Computed values

InAl$_3$PAs$_3$ (Pmm2), -1% [010] uniaxial strain; DFT-r2SCAN; ε(0): 11.0
KCuO (I4/mmm); PET-OMAD-S (machine-learned potential); volume: 19.2 A^3/atom [lab value: volume = 19.82 Å³/atom (diffraction)]
Ba2TcH7 (Cm); HISS+SOC (remark: without LO-TO splitting); highest phonon wavenumber at q = 0 (without LO–TO splitting): 1986 cm-1
V5Mo2 (R-3m); DFT-HSE06; ΔH$_f$: -0.09 eV atom⁻¹